Zn4S3Se (Pm) | DFT-PBEsol | cell parameter a: 6.288 Å | unit cell dimension b: 3.829 Å | lattice constant c: 6.634 Å | density: 4.539 g/cm3 | average nearest-neighbour interatomic distance: 2.331 Å | lattice parameter β (conventional cell): 90.02 degrees
Ba2Sn (Pnma) | DFT-PBE | cell parameter a: 8.836 Å | unit cell dimension b: 5.686 Å | lattice constant c: 10.71 Å | density: 4.856 g/cm3 | average nearest-neighbour interatomic distance: 3.543 Å | shortest center-to-vertex distance in the Ba coordination polyhedron: 3.503 Å
GaNbC2 (P63mc), +1.5% biaxial strain in the (11-20) plane | DFT-PBEsol | cell parameter a: 3.482 Å | lattice constant c: 10.43 Å | density: 5.741 g/cm3 | average nearest-neighbour interatomic distance: 2.027 Å | shortest center-to-vertex distance in the Ga coordination polyhedron: 2.067 Å | largest Ga–ligand distance in the first coordination shell: 2.138 Å
boron arsenide (P63/mmc), +1% biaxial strain in the (0001) plane | r2SCAN+rVV10 | cell parameter a: 3.401 Å | lattice constant c: 7.516 Å | density: 3.780 g/cm3 | average nearest-neighbour interatomic distance: 1.964 Å | shortest center-to-vertex distance in the B coordination polyhedron: 1.964 Å | largest B–ligand distance in the first coordination shell: 1.964 Å; vs expt.: unstrained BAs (F-43m): density 5.22 g/cm³
rock-salt InN (Fm-3m) | DFT-PBEsol | cell parameter a: 4.641 Å | density: 8.561 g/cm3 | average nearest-neighbour interatomic distance: 2.320 Å | shortest center-to-vertex distance in the N coordination polyhedron: 2.320 Å | largest N–ligand distance in the first coordination shell: 2.320 Å; vs expt.: InN (hexagonal, P63mc): density 6.88 g/cm³ (298 K)
hexagonal titanium diboride, -1% biaxial strain in the (11-20) plane | DFT-PBEsol | cell parameter a: 2.998 Å | lattice constant c: 3.155 Å | density: 4.669 g/cm3 | average nearest-neighbour interatomic distance: 1.931 Å | shortest center-to-vertex distance in the Ti coordination polyhedron: 2.337 Å | largest Ti–ligand distance in the first coordination shell: 2.351 Å; vs expt.: unstrained TiB2 (P6/mmm): a = 3.03, c = 3.23 Å; unstrained TiB2 (hexagonal, P6/mmm): density 4520 kg/m³
La3NbO7 (Cmcm), +1% biaxial strain in the (001) plane | DFT-PBE | cell parameter a: 11.31 Å | unit cell dimension b: 7.710 Å | lattice constant c: 7.777 Å | density: 6.087 g/cm3 | average nearest-neighbour interatomic distance: 2.177 Å | shortest center-to-vertex distance in the La coordination polyhedron: 2.364 Å; vs expt.: La3NbO7 (Cmcm): a = 11.167, b = 7.629, c = 7.753 Å (diffraction, on the paper's own axes)
Hf2ZrTiO8 (C2/m) | DFT-PBE | cell parameter a: 9.600 Å | unit cell dimension b: 6.356 Å | lattice constant c: 4.825 Å | density: 7.040 g/cm3 | average nearest-neighbour interatomic distance: 2.029 Å | lattice parameter β (conventional cell): 90.04 degrees